Te2 Ti1 Zr6 [P-62m, hexagonal] was studied in SevenNet-0 (machine-learned potential), where its G<sub>VRH</sub> equals 25.87 GPa, its modulus of elasticity (Hill average) equals 70.56 GPa, its elastic constant C<sub>11</sub> equals 133.3 GPa, its elastic constant C<sub>12</sub> equals 83.62 GPa, its elastic constant C<sub>13</sub> equals 64.18 GPa and its elastic constant C<sub>33</sub> equals 101.5 GPa.
α-Mg<sub>2</sub>SiO<sub>4</sub> (at a pressure of 3 GPa) was studied in rigid-ion Morse (force field), where its atomic volume equals 10 Å³ per atom. Experiment gives Mg2SiO4 (Pnma) at ambient pressure a volume of 10.37 Å³/atom (298 K, diffraction).
Within DFT (PBEsol), In1 O4 V1 [I4<sub>1</sub>/a, tetragonal] is found to have a lowest zone-center optical phonon frequency (negative if imaginary) of 128.7 cm^-1, an average high-frequency dielectric constant of 5.956 and a directionally averaged long-wavelength refractive index of 2.441.
Within PW91, MnRh3B2C2 [P-6m2] (-1.2% uniaxial strain along [0001]) is found to have an average DOS within approximately ±0.2 eV of the Fermi level of 0.291 states/eV per atom.
Within SCAN, Ir3 O8 Ru1 [R-3, rhombohedral] (-0.8% biaxial strain parallel to (0001)) (remark: doubtful) is found to have an average DOS within approximately ±0.4 eV of the Fermi level of 0.584 states/eV per atom.
La1 Li1 O6 Ti1 Zr1 [P2/m, monoclinic] was studied in DFT (PBE), where its electron band mass equals 0.75 mₑ.
Within PBE+D3(BJ), B4SbP3 [P-43m] (+1% biaxial strain in the (110) plane) is found to have an electron band mass of 0.30 mₑ.
Gd2RuAg3 [P63/mmc] was studied in PBE+U, where its a equals 5.477 Å and its length of lattice vector c equals 9.631 Å.
Na1 Nb1 Se2 [P6<sub>3</sub>/mmc, hexagonal] was studied in GW (G₀W₀@PBEsol), where its computed smallest valence-to-conduction band gap at the same k-point equals 1.581 eV.
wurtzite MgTe [P63mc] (+1.5% biaxial strain in the (0001) plane, other dimensions held) was studied in DFT (PBE), where its average distance from each atom to its closest neighbor equals 2.843 Å, its shortest bond length from Te to its first coordination sphere equals 2.843 Å and its longest Te bond length in the first coordination shell equals 2.848 Å.
Within rigid-ion Morse (force field), Mg4 O8 Sn1 Ti1 [F-43m, cubic] is found to have an incompressibility of 151 GPa.
Ga2 Ti1 Zn1 [P4/mmm, tetragonal] (uniaxial [001] strain of +0.5%) was studied in DFT (PBE), where its average DOS within approximately ±0.2 eV of the Fermi level equals 0.305 states/eV per atom, its mean Fermi velocity ⟨v<sub>F</sub>⟩ equals 6.359 10⁵ m/s, its strain energy equals 0.120 meV/atom and its uniaxial tensile stress (negative in compression) equals 0.865 GPa.